Computed values

r2SCAN+rVV10 predicts that Co3NaO6 (Cm) has a magnetic moment of 0.0 μB/atom.
r2SCAN meta-GGA gives WO2Cl (Imm2) a volume of 18 Å³/atom.
r2SCAN+U predicts that FeZn2O3 (Imm2) has a magnetic moment of 0.0 μB/atom.
r2SCAN+rVV10 predicts that TlCuSeO5H (P21/m) has a magnetic moment of 0.0 μB/atom.
r2SCAN meta-GGA predicts that MoCrNa2S4 (R-3m) has a density of 3.58 g/cm³ and a cohesive energy of 3.99 eV/atom.
r2SCAN meta-GGA gives CrCoBi2O6 (R3) a density of 9.02 g/cm³, an energy above competing phases of 69 meV/atom and a cohesive energy of 4.51 eV/atom.
r2SCAN+U gives NiSrSi2O6 (I4/m) a magnetic moment of 0.2 μB/atom.
HSE06 hybrid DFT gives LaLiCs2As2 (Ibam) a computed least direct gap of 1.74 eV.
r2SCAN+rVV10 predicts that MnClF (Pmmn) has a volume of 19 Å³/atom.
r2SCAN meta-GGA predicts that pyrochlore-type TcPbO3 has a formation energy of -1.5 eV/atom.
r2SCAN meta-GGA gives HfRb2F6 (Cmcm) a density of 5.46 g/cm³, an energy above competing phases of 5 meV/atom and a cohesive energy of 5.15 eV/atom.
r2SCAN meta-GGA predicts that CdHfO3 (R32) has a formation energy of -2.7 eV/atom.
RPBE predicts that BiF3 (Fm-3m) (compare: structure) has a volume in RPBE of 12.59 Å³ per atom and a formation energy in RPBE of -1.982 eV per atom. When it is measured, the volume is 12.10 Å³/atom (295 K, diffraction) and the formation enthalpy is -904 kJ/mol, or -2.34 eV/atom (cubic).
r2SCAN meta-GGA gives double perovskite MgPb2TeO6 (R-3) a density of 8.61 g/cm³, an energy above competing phases of 2 meV/atom and a cohesive energy of 4.28 eV/atom.
r2SCAN meta-GGA predicts that La4LuS4Cl (R-3m) (no spin) has a shear modulus of 39 GPa and a Young's modulus of 100 GPa.
r2SCAN meta-GGA gives D8m W5Si3 a volume of 14 Å³/atom.